{"formula": "orthorhombic SiNCl", "sg": "Pca2₁", "xc": "r2SCAN+rVV10", "energy above the convex hull [meV per atom]": 0.0, "cohesive energy (E_coh) [eV/atom]": 5.06, "theoretical density [g/cm^3]": 2.47}
{"formula": "monoclinic CrRh₂Te₄", "sg": "C2/m", "xc": "r2SCAN", "C11 [GPa]": 95.7, "C12 [GPa]": 39.6, "C13 [GPa]": 34.9, "C22 [GPa]": 134, "C23 [GPa]": 60.2, "C33 [GPa]": 115}
{"formula": "hexagonal Pt₂TaGa", "sg": "P6₃/mmc", "xc": "r2SCAN", "nearest-neighbour Pt–Ga distance [Å]": 2.56, "nearest-neighbour Pt–Ta distance [Å]": 2.80}
{"formula": "tetragonal Ca₃BiP", "sg": "P4/mbm", "xc": "r2SCAN+rVV10", "C11 [GPa]": 68.7, "C12 [GPa]": 31.1, "C13 [GPa]": 16.7, "C33 [GPa]": 113, "C44 [GPa]": 24.6, "C66 [GPa]": 30.4}
{"formula": "rhombohedral ordered Sr₀.₆Ca₀.₄", "sg": "R3̄m", "xc": "r2SCAN", "nearest-neighbour Sr–Ca distance [Å]": 4.15, "first-neighbor distance r(Sr–Sr) [Å]": 4.15}
{"formula": "hexagonal Hf₃NiAl₃Ge₂", "sg": "P6̄2m", "xc": "r2SCAN", "remark": "metallic, and in good metals electrons carry most of the heat", "bulk modulus divided by modulus of rigidity": 1.95, "longitudinal wave speed cL [km/s]": 5.03, "vt [km/s]": 2.78, "mean sound velocity vm [km/s]": 3.09, "Debye temperature TD [K]": 362, "minimum lattice thermal conductivity [W/m·K]": 0.91}
{"formula": "tetragonal BaCe₂CoS₅", "sg": "I4/mcm", "xc": "r2SCAN", "electric field gradient (EFG) Vzz at barium nuclei [×10²¹ V/m²]": -3.48, "asymmetry parameter η of the Ba EFG tensor": 0.01, "Ba quadrupolar coupling magnitude [MHz]": 19.8, "highest NQR transition frequency for Ba [MHz]": 9.92, "electric field gradient (EFG) Vzz at cobalt nuclei [×10²¹ V/m²]": -3.68, "asymmetry parameter η of the Co EFG tensor": 0.04}
{"formula": "C17H13F5N2O2", "sg": "P-1", "xc": "r2SCAN+rVV10", "volume per atom [Å³ per atom]": 9}
{"formula": "orthorhombic Co₅Al", "sg": "Cmmm", "xc": "r2SCAN", "remark": "metallic, and in good metals electrons carry most of the heat", "electronic thermal conductivity at 300 K from the Wiedemann–Franz law (PBEsol) [W/m·K]": 73, "bulk modulus divided by modulus of rigidity": 2.38, "longitudinal wave speed cL [km/s]": 6.07, "vt [km/s]": 3.15, "mean sound velocity vm [km/s]": 3.52, "Debye temperature TD [K]": 468, "minimum lattice thermal conductivity [W/m·K]": 1.4}
{"formula": "hexagonal UCo₆Ge₆", "sg": "P6/mmm", "xc": "r2SCAN", "mean Bader basin volume V_Bader of U [Å³]": 18.2, "mean Bader basin volume V_Bader of Co [Å³]": 11.4, "mean Bader basin volume V_Bader of Ge [Å³]": 14.5}
{"formula": "trigonal Ca₂PdAu₆", "sg": "P3̄m1", "xc": "r2SCAN", "volume per atom [Å³ per atom]": 20}
{"formula": "orthorhombic CmClF₂", "sg": "Cmcm", "xc": "r2SCAN shifted to the HSE06 gap", "RI (long-wavelength limit)": 1.76, "high-frequency dielectric constant ε∞": 3.10, "refractive index at a wavelength of 589 nm": 1.78, "long-wavelength birefringence": 0.098, "refractive-index anisotropy at 589 nm": 0.105, "Abbe's number": 63}
{"formula": "MoFeRh2", "sg": "I4/mmm", "xc": "r2SCAN", "magnetic moment [μB per atom]": 0.7}
{"formula": "cubic praseodymium hexaboride", "sg": "Pm3̄m", "xc": "r2SCAN", "volume per atom [Å³ per atom]": 10, "experiment": "volume 10.00 Å³/atom (diffraction)"}
{"formula": "rhombohedral RaHfAs₂", "sg": "R3̄m", "xc": "r2SCAN+rVV10", "CIE L*": 68, "redness (a*)": -2, "colour coordinate b*": 12, "C*": 12}
{"formula": "trigonal Pt₂SbSe₃", "sg": "P3̄m1", "xc": "r2SCAN", "DOS at EF [per eV per atom]": 0.31}